DFT results

DFT (PBEsol) predicts that HfSnZr2O6S2 [Fmm2] has a cell volume per atom of 14.5 Å^3/atom. SevenNet-l3i5 (machine-learned potential) gives FeIrMn2 [Fm-3m] (-0.5% uniaxial strain along [001]) a cell volume per atom of 12.7 Å^3/atom. vdW-DF predicts that Co3PtNi4Si4 [Pm] (remark: doubtful) has a D(E) averaged from about 0.4 eV below to about 0.4 eV above EF of 0.619 states/eV per atom. DFT (PBEsol) gives SiGe3 [P-6m2] a cell volume per atom of 22.2 Å^3/atom. MACE-MPA-0 (machine-learned potential) predicts that Al2PAs [R3m] (+1% biaxial strain in the (0001) plane) has an E(ε) − E(0) of 2.416 meV per atom and a ⟨σ∥⟩ (tension positive) of 1.746 GPa. DFT (PBE) predicts that NbTa5IrPt [Pmm2] (-1% biaxial strain in the (100) plane) has a cell volume per atom of 17.1 Å^3/atom. DFT (PBEsol) gives Sc5AlN6 [C2/m] a formation energy per atom of -1.89 eV per atom. DFT (r2SCAN) predicts that WNb [Cmmm] (on the lattice of WMo) has a D(E) averaged from about 0.2 eV below to about 0.2 eV above EF of 0.531 states/eV per atom, a Fermi-surface average of vF of 8.644 10⁵ m/s, a shear modulus (VRH average) of 103.7 GPa, a Young's modulus (Voigt–Reuss–Hill average) of 281.4 GPa, a VRH Poisson's ratio of 0.356 and a longitudinal wave speed cL in a polycrystal of 5.633 km/s. DFT (r2SCAN) gives PbBiO3 [Pm-3m] (remark: doubtful: it includes the strain energy of another functional's geometry) a formation energy per atom of -1.04 eV per atom. DFT (PBEsol) predicts that AgCuPdIn [F-43m] has a formation energy per atom of -0.18 eV per atom. DFT (r2SCAN) gives AgInSn [F-43m] a D(E) averaged from about 0.2 eV below to about 0.2 eV above EF of 0.281 states/eV per atom and a Fermi-surface average of vF of 10.10 10⁵ m/s. DFT (PBEsol) gives D022 titanium trialuminide a lowest q = 0 optical phonon frequency ν_opt (minus sign if imaginary) of 202.6 cm-1. GLLB-SC predicts that an atomically thin sheet of GeBi2Te4 (-1% uniaxial strain along a shortest lattice vector) has an average electron effective mass of 0.14 m0. DFT (r2SCAN) gives TaW2MoN4 [Amm2] a D(E) averaged from about 0.2 eV below to about 0.2 eV above EF of 0.422 states/eV per atom. PBE+D3 predicts that LiAgF4 [P21/c] (remark: doubtful) has a harmonic average of the effective mass of holes over crystal directions of 5.215 m0. DFT (PBEsol) predicts that BiPd [P63/mmc] (+2.4% uniaxial strain along [1-100], other dimensions held) has a calculated electronic band gap of 0.00 eV. Measurements on unstrained BiPd (orthorhombic, Cmc21) find a band gap of 0 eV (a metal, no gap). DFT (r2SCAN) predicts that SrO2 [I4/mmm] (remark: without LO-TO splitting) has an ω_max(Γ) of 931 cm-1. Measurements on it find a highest zone-centre phonon of 865 cm⁻¹ (powder, Raman). hybrid DFT (HSE06) gives ScIn3O6 [Cm] a calculated lowest direct band-gap energy E_dir of 3.499 eV. PET-OMat-S (machine-learned potential) gives Ti2HfCN2 [P-3m1] a bulk modulus K of 247 GPa. DFT (PBEsol) predicts that ScBi2GaO6 [R3] has a calculated electronic band gap of 2.96 eV. PBE+D3(BJ) gives In8TeSSe6 [Cm] (-1.6% biaxial strain in the (100) plane) an average electron effective mass of 0.09 m0. LAK gives Hf3ZrN4 [Pm-3m] (remark: doubtful: it includes the strain energy of another functional's geometry) a formation energy per atom of -1.80 eV per atom. PBEsol+U gives CrV3O6 [R3m] a D(E) averaged from about 0.2 eV below to about 0.2 eV above EF of 0.501 states/eV per atom. MACE-MPA-0 (machine-learned potential) gives CoAu2CdZn4 [R-3m] a formation energy per atom of -0.05 eV per atom.